Crystal & Space group & System & Functional & Remark & Result & observed \\
\hline
BaPbSO$_{5}$ & Cm & - & DFT-PBE & - & avg. distance from Pb to its 3 NNs 2.334 angstrom & - \\
GeScBiSe$_{2}$Te$_{2}$ & Pmm2 & - & MACE-MPA-0 (machine-learned potential) & - & volume 30 Å^3/atom & - \\
ordered Hf$_{0.5}$Zr$_{0.5}$Se$_{2}$ & - & isolated sheet & DFT-PBEsol & - & lattice constant a 3.726 angstrom; unit-cell parameter b 6.455 angstrom; average distance from each atom to its closest neighbor 2.658 angstrom; thickness excluding van der Waals radii 3.153 angstrom; avg. distance from Se to its 3 NNs 2.665 angstrom & - \\
GeFe2O4 & Fd-3m & Ga substituting for Ge, 1 in 4 & DFT-PBE & - & DOS within ~0.4 eV of E$_{F}$ 0.465 states/eV per atom; spin polarization near E$_{F}$ -98.95 %; total spin moment per cell 33 Bohr magnetons; maximum local spin moment 3.460 Bohr magnetons & - \\
HgLi$_{3}$ (1 1 0) surface & Fm$\bar{3}$m & 6.9 Å thick layer & DFT-r2SCAN & doubtful: it includes the strain energy of another functional's geometry & specific surface energy 0.7 J/m2 & - \\
CaCd$_{2}$As$_{2}$ (11$\bar{2}$0) surface & P$\bar{3}$m1 & 8.7 Å thick layer & DFT-r2SCAN & doubtful: it includes the strain energy of another functional's geometry & specific surface energy 0.7 J/m2 & - \\
fluorite-type CoSi$_{2}$ & Fm$\bar{3}$m & substitutional palladium on the cobalt site (PdCo), doped with 12.5% palladium & DFT-PBE & - & lattice constant a 5.419 angstrom; ⟨d⟩ from the doped site to its 8 NNs 2.471 angstrom; relative change in volume per atom 2.685 % & - \\
ScAl$_{2}$InO$_{6}$ & R3 & - & DFT-PBEsol & doubtful & harmonic average of the effective mass of holes over crystal directions 1.705 m_0 & - \\
black As & - & isolated sheet, 2-layer-thick film & DFT (LDA) & - & ionisation energy 4.7 eV & - \\
GaAsP$_{2}$Se$_{6}$ & R3 & isolated sheet, 1 monolayer & optB88-vdW & doubtful: it includes the strain energy of another functional's geometry & E$_{f}$ 0.0 eV per atom & - \\
defect chalcopyrite ZnIn$_{2}$Se$_{4}$ & - & substitutional hafnium on the indium site (HfIn) (site 1 of 2), 10% Hf-doped, under -1% (001) epitaxial strain & DFT-PBE & - & lattice constant a 5.751 angstrom; cell parameter along the c axis 12.01 angstrom; ⟨d⟩ from the doped site to its 4 NNs 2.549 angstrom; relative change in volume per atom 1.113 % & - \\
ordered Hf$_{0.5}$Zr$_{0.5}$O$_{2}$ (0 1 0) surface & P2$_{1}$/m & 5.4 Å thick layer & DFT (LDA) & doubtful: it includes the strain energy of another functional's geometry & specific surface energy 2.3 J/m2 & - \\
ordered Ga$_{0.5}$Al$_{0.5}$N (11$\bar{2}$0) surface & P3m1 & 6.3 Å thick layer & HSE06@PBE & - & EA 3.2 eV & - \\
NbWTe4 & - & sheet & DFT-PBEsol & doubtful & DOS within ~0.4 eV of E$_{F}$ 0.568 states/eV per atom & - \\
CaH2 & Fm-3m & (110) surface, 11.4 Å film & DFT-PBEsol & - & separation of the film's two opposite outermost atomic planes 9.522 angstrom; shortest interatomic contact 2.227 angstrom & - \\
Ru$_{5}$Pt & P$\bar{6}$m2 & neutral ruthenium vacancy (VRu) (site 3 of 3), (0001) biaxial strain ε = +1.5%, 24-atom cell, Ru-rich limit & rev-vdW-DF2 & doubtful: it includes the strain energy of another functional's geometry & E$_{f}$ 3.4 eV & - \\
alpha-PbF$_{2}$ & Pnma & - & PBE0@PBE & - & calculated maximum bandgap in the neighbourhood of the Fermi energy 6.263 eV; calculated electronic gap between occupied and empty levels 6.263 eV & PbF2 (phase not stated): band gap = 5.8 eV (300 K) \\
C14 Laves phase KAu$_{2}$ & P6$_{3}$/mmc & - & PET-MAD-S 1.6 (machine-learned potential) & - & volume 23 Å^3/atom & volume = 22.34 Å³/atom (diffraction) \\
ordered AlP$_{0.5}$Sb$_{0.5}$ & R3m & - & DFT-PBEsol & - & lattice constant a 4.101 angstrom; cell parameter along the c axis 20.22 angstrom; ρ$_{calc}$ 3.496 g/cm³; average distance from each atom to its closest neighbor 2.448 angstrom; shortest interatomic contact 2.372 angstrom & - \\
TaNbN2 & Pmm2 & Sb substituting for Ta, under -1% of biaxial strain in the (010) plane ({11-20} on the underlying hexagonal axes), 25% Sb & DFT-PBE & - & lattice constant a 2.862 angstrom; unit-cell parameter b 3.018 angstrom; cell parameter along the c axis 5.069 angstrom; ⟨d⟩ from the doped site to its 6 NNs 2.353 angstrom; relative change in volume per atom 1.475 % & - \\
ordered Al$_{0.5}$Ga$_{0.5}$P$_{0.5}$As$_{0.5}$ & Pmc2$_{1}$ & - & DFT-PBEsol & - & ρ$_{calc}$ 3.912 g/cm³; average distance from each atom to its closest neighbor 2.386 angstrom; lattice constant a 3.923 angstrom; unit-cell parameter b 6.790 angstrom; cell parameter along the c axis 6.458 angstrom; avg. distance from Al to its 4 NNs 2.405 angstrom & - \\
AlIn3Sb2As2 & Cmm2 & - & DFT-PBEsol & - & avg. distance from Sb to its 4 NNs 2.755 angstrom & - \\
quartz-type GeO$_{2}$ & - & - & MACE-MPA-0 (machine-learned potential) & - & volume 14 Å^3/atom & volume = 13.53 Å³/atom (diffraction) \\
PbHgS$_{2}$ & R3m & substitutional arsenic on the sulfur site (AsS) (3-fold site), doped with 7.14% arsenic & r²SCAN+rVV10 & - & lattice constant a 4.067 angstrom; cell parameter along the c axis 22.55 angstrom; ⟨d⟩ from the doped site to its 3 NNs 2.607 angstrom; relative change in volume per atom 0.303 % & - \\
In2GaSe2S & Cm & sheet, 2 layers & PBE+D3(BJ) & - & EA 4.7 eV & - \\
CuAu-ordered GaP$_{0.5}$As$_{0.5}$ & - & neutral arsenic vacancy (VAs), 32-atom supercell, referenced to the pure elements & PET-OMat-S (machine-learned potential) & - & E$_{f}$ 2.9 eV & - \\
CoNiGeSi & P2$_{1}$/m & - & PW91 & - & DOS within ~0.2 eV of E$_{F}$ 0.417 states/eV per atom & - \\
ordered MgSi$_{0.5}$Ge$_{0.5}$O$_{3}$ & Cm & neutral magnesium vacancy (VMg) (6-fold site), 30-atom supercell, referenced to the pure elements & SevenNet-0 (machine-learned potential) & - & E$_{f}$ 7.7 eV & - \\
CdI2-type SnSe$_{2}$ & - & isolated sheet, 1 monolayer & HSE06@PBE & - & ionisation energy 6.4 eV & - \\
ordered Hf$_{0.75}$Ti$_{0.25}$O$_{2}$ (0 1 0) surface & Immm & 10.1 Å thick layer & DFT-PBE & - & EA 4.9 eV & - \\
HfN (11$\bar{2}$0) surface & P6$_{3}$mc & 5.2 Å thick layer & DFT-PBEsol & - & DOS within ~0.2 eV of E$_{F}$ 0.435 states/eV per atom & - \\
NiFe & R$\bar{3}$m & neutral nickel vacancy (VNi), in the nickel-rich limit, using a cell of 32 atoms & DFT-PBE & - & E$_{f}$ 1.9 eV & - \\